When rock-salt SnTe (Fm-3m) is calculated with PET-MAD-S 1.6 (machine-learned potential), the bulk modulus is 38 GPa. Measurements on it find a bulk modulus of 42 GPa (NaCl type, mean cation polyhedral modulus, equals crystal's by symmetry).

We ran PBEsol on gamma′-Co4N and found that its bulk modulus is 254 GPa.

We ran r²SCAN on rhombohedral MgZnO2 (R-3m, no. 166) and found that its bulk modulus is 179 GPa.

We ran PET-OMAD-S (machine-learned potential) on rhombohedral W3CrO12 (R-3, no. 148) and found that its bulk modulus is 35 GPa.

We ran MACE-MPA-0 (machine-learned potential) on tetragonal TaHfN (P4/nmm, no. 129) and found that its bulk modulus is 195 GPa.

We ran MACE-MPA-0 (machine-learned potential) on trigonal MnCoPt (P3m1, no. 156) (remark: doubtful) and found that its bulk modulus is 166 GPa.

We ran PET-OMat-S (machine-learned potential) on cubic FePd3 (Pm-3m, no. 221) (keeping the FeCo3 lattice) and found that its bulk modulus is 661 GPa. Experimentally, FePd3 (atomically ordered cubic (Cu3Au type), Pm-3m) has a bulk modulus of 188 GPa (single crystal, high-pressure single-crystal neutron diffraction).

When monoclinic SnSi5Ge6 (C2, no. 5) is calculated with r²SCAN, the bulk modulus is 78 GPa.

When orthorhombic Sc2ZrO5 (Cmc21, no. 36) is calculated with rigid-ion Morse (force field), the bulk modulus is 178 GPa.

When hexagonal NbW2MoS8 (P-6m2, no. 187) is calculated with GFN1-xTB (tight binding), the bulk modulus is 58 GPa.

We ran PBEsol on α′-Ag3In and found that its bulk modulus is 104 GPa.

We ran PBEsol on cubic Al4SbP3 (P-43m, no. 215) and found that its bulk modulus is 76 GPa.

When orthorhombic Li3RuC4 (Immm, no. 71) is calculated with MACE-MPA-0 (machine-learned potential) (remark: doubtful: it relaxed to a cell whose proportions differ from the given one's by over 8%), the bulk modulus is 67 GPa.

When monoclinic W3Mo5 (C2, no. 5) is calculated with EAM (force field), the bulk modulus is 285 GPa.

When GaSb is calculated with MACE-MPA-0 (machine-learned potential), the bulk modulus is 49 GPa. When it is measured, the bulk modulus is 57 GPa.

We ran r²SCAN+D3(BJ)-ATM on cubic TiSiO4 (F-43m, no. 216) and found that its bulk modulus is 122 GPa.